HfTa2Se6 (C2/m) by r2SCAN+D3(BJ) => volume 22.9 Å³/atom
L12 Ir3V by MACE-MPA-0 (machine-learned potential) => volume 14.2 Å³/atom [experiment: volume = 13.83 Å³/atom (diffraction)]
monoclinic AuIrTi (C2/m, no. 12) by PET-OMAD-S (machine-learned potential) => volume 15.4 Å³/atom
Y6MgZn3Ga2 (Cm) by DFT (r2SCAN) => volume 23.3 Å³/atom
trigonal Al4Cu2Ni3Pt (P3m1, no. 156) by EAM (force field) => volume 14.8 Å³/atom
monoclinic Ga3Cd2ZnV (C2/m, no. 12) by DFT-PBEsol => volume 17.4 Å³/atom
MgY2 (P4/mmm) by MEAM (force field) => volume 28.8 Å³/atom
monoclinic Ca4SrS5 (C2/m, no. 12) by PET-MAD-S 1.6 (machine-learned potential) => volume 24.1 Å³/atom
monoclinic SnTaS4 (P21/m, no. 11) by r2SCAN+rVV10 => volume 21.4 Å³/atom
cubic BiAgSr (F-43m, no. 216) by r2SCAN+D3(BJ) => volume 29.8 Å³/atom [experiment: BiAgSr (P63/mmc): volume = 29.10 Å³/atom (diffraction)]
Nb3Hg2 (I4/mmm) by DFT (r2SCAN) => volume 19.2 Å³/atom
cubic ZnCo2Si (Fm-3m, no. 225) by DFT (r2SCAN) => volume 10.7 Å³/atom